Simulation summary

Al$_3$PAsSb [P3m1] by PBE => cell length a 4.113 Å, unit cell dimension c 10.12 Å, crystallographic density D$_x$ 3.458 g/cm3, mean nearest-neighbor separation 2.469 Å
Ti3Mo3CN5 [P3m1] by PBE => density of states N(E) averaged over approximately E$_F$ ± 0.4 eV 0.493 states/eV per atom
Zn$_2$CdSeTe$_2$ [Cm] by vdW-DF2 => directionally averaged hole effective mass (harmonic mean) 0.152 m_e
BAs, sheet by PBE+D3(BJ) => calculated minimum direct band gap 0.759 eV
zinc-blende tin(II) telluride by LDA => volume 42.6 Å3/atom; vs expt.: SnTe (Fm-3m): volume = 31.55 Å³/atom (diffraction)
ilmenite nickel(II) titanate [R$\bar{3}$], biaxially strained by +2.4% in the (0001) plane by PET-OMat-S (machine-learned potential) => strain energy E$_s$ 13.89 meV atom⁻¹, average in-plane stress (tensile positive) 8.824 GPa
Ga2TeS [R-3m] by PET-OMAD-S (machine-learned potential) => ΔH$_f$ -0.28 eV atom⁻¹
CoCuYP$_2$ [I$\bar{4}$m2], -4.5% uniaxial deformation along [001] by PBE => density of states N(E) averaged over approximately E$_F$ ± 0.2 eV 0.361 states/eV per atom, strain energy E$_s$ 15.11 meV atom⁻¹, uniaxial stress σ (positive in tension) -7.447 GPa
GaEu$_3$O [Pm$\bar{3}$m] by PBE => Poisson's ratio (Hill) 0.273, longitudinal sound speed in the polycrystalline material 3.405 km s⁻¹, speed of sound (shear waves, polycrystal) 1.903 km s⁻¹, Debye temperature derived from elastic moduli 217.8 K
NiPtGe$_2$ [Pmc2$_1$], biaxially strained by -2.4% in the (001) plane by PBE => calculated E$_g$ 0.00 eV
MoSiC$_2$ [P6$_3$mc], (0001)-plane biaxial strain: +2%, cell clamped out of plane by PBEsol => strain energy E$_s$ 14.56 meV atom⁻¹, average in-plane stress (tensile positive) 9.849 GPa
Sn$_5$Si$_3$ [P$\bar{4}$3m] by LDA => volume 27.5 Å3/atom
LiNaSO [P3m1] by LAK => volume 16.3 Å3/atom
Al$_2$BiLaO$_6$ [P$\bar{3}$m1] by PBEsol => volume 13.1 Å3/atom
HgCd$_5$S$_2$Se$_4$ [P3m1], (0001)-plane biaxial strain: +2.4%, cell clamped out of plane by r2SCAN => calculated E$_g$ 0.58 eV
MoWN [I$\bar{4}$m2] by PBE (remark: doubtful: it includes the strain energy of another functional's geometry) => ΔH$_f$ -0.19 eV atom⁻¹
titanium orthosilicate (TiSiO$_4$) [P321] by PBE0 => calculated minimum direct band gap 6.183 eV
Li$_8$GeO$_6$ [P6$_3$cm], +1.5% uniaxial deformation along [1$\bar{1}$00] by r2SCAN => volume 9.3 Å3/atom; vs expt.: unstrained Li8GeO6 (P63cm): volume = 9.37 Å³/atom (diffraction)
Ga$_2$InSc$_2$N$_5$ [R$\bar{3}$m] by PET-OMat-S (machine-learned potential) => ΔH$_f$ -0.70 eV atom⁻¹
LiAgP2S6 [C2], -1.5% biaxial strain in the (010) plane, other dimensions held by PBE => conduction-band effective mass 1.34 m_e
Co3Ni4Ge4 [P3m1], -1% biaxial strain in the (11-20) plane by PBEsol => out-of-plane strain ε$_⊥$ for the (11$\bar{2}$0) orientation 0.955 %
SnCo$_2$CdO$_6$ [R3] by mBJ => directionally averaged hole effective mass (harmonic mean) 3.123 m_e
HfCrCN [Cm] by PBE => magnetic moment per atom 0.00 Bohr magnetons per atom
ZrSiO4 [P4/nbm] by HSE06 => calculated minimum direct band gap 5.312 eV
MnK$_2$S$_2$ [Ibam] by PBEsol => conduction-band effective mass 4.09 m_e
CuAu-ordered GaAlN2 [P-4m2], +2% biaxial strain in the (001) plane, other dimensions held by vdW-DF => calculated E$_g$ 2.41 eV
ZnIn2GeO6 [P-6m2] by MACE-MPA-0 (machine-learned potential) => volume 12.5 Å3/atom
nickeline (nickel arsenide) [P6$_3$/mmc] by PBEsol => cell length a 3.603 Å, unit cell dimension c 4.944 Å, crystallographic density D$_x$ 7.984 g/cm3, mean nearest-neighbor separation 2.420 Å; vs expt.: a = 3.619, c = 5.034 Å (NiAs type, 298 K), density = 7.776 g/cm³ (niccolite, 298 K, X-ray diffraction)
Pd$_4$Se$_3$S$_5$ [R3] by PBE => volume 18.9 Å3/atom
Au$_3$La$_2$Sb [Pmm2], biaxially strained by -0.5% in the (001) plane by PET-MAD-S 1.6 (machine-learned potential) => volume 25.5 Å3/atom
YScN$_2$ [P4/mmm] by WC (remark: without LO-TO splitting) => highest-frequency Γ mode without LO–TO splitting 528 1/cm
2H-tungsten diselenide [P6$_3$/mmc], biaxially strained by -0.8% in the (0001) plane by PBE+D3(BJ) => ε$_s$ 13.3; vs expt.: unstrained WSe2 (P63/mmc): static permittivity = 16 (in the basal plane)